Crystal	Space group	Case	Method	Cell volume per atom [Å^3/atom]	measured
TiO2(B)	#12	+0.5% uniaxial strain along [010]	PET-MAD-S 1.6 (machine-learned potential)	11.9	unstrained TiO2 (P42/mnm): volume 10.39 Å³/atom (300 K, diffraction)
La5AuS8	I-4	-	r2SCAN meta-GGA	23.8	-
La2AuZnSi2	P-6m2	-	r2SCAN meta-GGA	23.2	-
In5As2Sb3	#44	-1.5% biaxial strain in the (001) plane	DFT-LDA	31.0	-
RhPt3	#65	-	DFT (PBEsol)	14.7	-
Ag2Sr2AsPO8	#38	-	Hartree-Fock	15.5	-
Al2Sr3As3P	#5	-	r2SCAN meta-GGA	26.4	-
Ru2W2CN	#6	-	DFT (PBEsol)	11.5	-
V6CO2	P-31m	-	MACE-MPA-0 (machine-learned potential)	13.3	-
Mo2Nb2CN2	#44	-	optB88-vdW	11.7	-
YCaB2O6	#148	-	DFT (PBEsol)	12.1	-
Ta2ZrNbSi2	#107	-	HSE06 hybrid DFT	17.3	-
Pb5S2Se3	#139	-	r2SCAN meta-GGA	28.4	-
Hf3Si4C7	#160	-	r2SCAN meta-GGA	12.7	-
BaCuScSe3	P21/m	-	r2SCAN meta-GGA	25.1	-
InNiY	#189	-	r2SCAN+rVV10+SOC	19.7	-
SrNi2B2N	I4/mmm	-	SevenNet-0 (machine-learned potential)	11.5	-
Al3PAsSb	#20	-	r2SCAN meta-GGA	24.0	-
MoIrGe	F-43m	-	DFT (PBEsol)	16.9	-
FeLa2NaO6	#148	-	r2SCAN meta-GGA	12.2	-
Al4ZrY	#216	-	AM05+U	18.5	-
Cd5SSe3Te	#160	at 8 GPa	HSE06 hybrid DFT	26.0	-
Mg4CaSrP2As2	#8	-	PET-MAD-S 1.6 (machine-learned potential)	23.3	-
Ga5In3P2As6	#160	+0.8% biaxial strain in the (0001) plane	CAM-B3LYP	24.5	-